When SbGaP2 [P-4m2] is calculated with PBE, the volume is 25.5 Å³/atom. When Sr2RuSnO6 [I4/m] (uniaxially strained by +1.6% along [001]) is calculated with PBE, the volume is 13.3 Å³/atom. We ran rev-vdW-DF2 on CuSnO2 [P4mm] (under biaxial strain of -1.2% in the (001) plane) and found that its volume is 16.1 Å³/atom. When AgTe3 [Im-3m] is calculated with PBEsol, the volume is 27.2 Å³/atom. Measurements on AgTe3 (R3m) find a volume of 28.44 Å³/atom (diffraction). We ran PBE+U on EuNd2Tl3In2 [Cmcm] and found that its volume is 29.4 Å³/atom. When TiCo2Be [Fm-3m] (under biaxial strain of +0.75% in the (110) plane) is calculated with PBEsol, the volume is 10.6 Å³/atom. We ran WC on K2TaNbO6 [P4/mmm] and found that its volume is 12.7 Å³/atom. When WAsI [P-6m2] is calculated with rev-vdW-DF2, the volume is 21.4 Å³/atom. We ran LDA on AlB5N3P3 [Amm2] and found that its volume is 12.3 Å³/atom. We ran Tersoff (force field) on Ge2Si [I-4m2] (under biaxial strain of +2% in the (001) plane) and found that its volume is 22.2 Å³/atom. When ZnCr2O4 [I41/amd] (+0.75% biaxial strain in the (001) plane) is calculated with PET-OMat-S (machine-learned potential), the volume is 11.0 Å³/atom. Measurements on unstrained ZnCr2O4 (Fd-3m) find a volume of 10.32 Å³/atom (298 K, diffraction). When spinel silicon nitride (under biaxial strain of +0.75% in the (001) plane) is calculated with r2SCAN, the volume is 8.3 Å³/atom. As measured, unstrained Si3N4 (P63/m) has a volume of 10.39 Å³/atom (150 K, diffraction). We ran rev-vdW-DF2 on Sn2SSe [Amm2] and found that its volume is 25.5 Å³/atom. We ran PBE on PtNi3GeSi3 [Pm] (uniaxially strained by +1.5% along [001]) and found that its volume is 13.5 Å³/atom. We ran RPBE on AuInSe2 [I4/mcm] and found that its volume is 25.2 Å³/atom. We ran PBE+D3(BJ) on TiPtS2Se2 [P2/m] and found that its volume is 19.8 Å³/atom.